Calculated properties

Task: estimate the PBE+D3(BJ) result for ordered In0.5Ga0.5Se (P6_3mc).
Answer: reciprocal of the direction-averaged inverse hole effective mass 0.144 m₀, G_VRH 16.55 GPa, Young's modulus E in the Hill approximation 41.74 GPa, C11 75.44 GPa and C12 22.47 GPa

Q: What does SCAN give for GeHfO4 (P2/c) (remark: doubtful)?
A: The reciprocal of the direction-averaged inverse hole effective mass is 2.565 m₀.

Task: estimate the DFT (PBE) result for GaIn2N6Sc3 (P31m).
Answer: reciprocal of the direction-averaged inverse hole effective mass 1.504 m₀

Task: estimate the PBE+D3(BJ) result for a sheet of 3R-MoSe2 (3-layer slab).
Answer: reciprocal of the direction-averaged inverse hole effective mass 0.949 m₀

Q: What does DFT (PBE) give for ordered In0.5Al0.5P0.75As0.25 (Cm)?
A: The reciprocal of the direction-averaged inverse hole effective mass is 0.198 m₀ and the highest Γ-point phonon frequency of the simulation cell is 401.2 cm-1.

Task: estimate the GLLB-SC result for orthorhombic SeSn (Pnma).
Answer: reciprocal of the direction-averaged inverse hole effective mass 0.269 m₀
Measurements on SeSn (Pnma) find a hole mass of 0.35 m_e (photoemission).

Q: What does r²SCAN+D3(BJ) give for a sheet of SSb6Se4Te4 (Cm) (1 layer thick) (remark: doubtful)?
A: The reciprocal of the direction-averaged inverse hole effective mass is 0.265 m₀.

Q: What does DFT-LDA give for AlHf2O6Rb (P4/mmm) (remark: doubtful)?
A: The reciprocal of the direction-averaged inverse hole effective mass is 2.485 m₀.

Q: What does PBE+D3(BJ) give for Mo2NbO11Ta (R3m) (remark: doubtful)?
A: The reciprocal of the direction-averaged inverse hole effective mass is 2.335 m₀.

Q: What does DFT-LDA give for CdMgZn2O4 (Amm2)?
A: The reciprocal of the direction-averaged inverse hole effective mass is 0.533 m₀, the highest Γ-point phonon frequency of the simulation cell is 606.8 cm-1 and the excess enthalpy over a mechanical mixture of Amm2 CdZn3O4 and Amm2 CdMg3O4 is -4.984 meV atom⁻¹.

Q: What does PBE+D3(BJ) give for AlAs2In2P (Cm)?
A: The reciprocal of the direction-averaged inverse hole effective mass is 0.094 m₀.

Q: What does DFT (PBEsol) give for ordered LuTa0.5Nb0.5O4 (I-4m2)?
A: The reciprocal of the direction-averaged inverse hole effective mass is 1.492 m₀ and the excess enthalpy over a mechanical mixture of I41/amd LuNbO4 and I41/amd LuTaO4 is 0.092 meV atom⁻¹.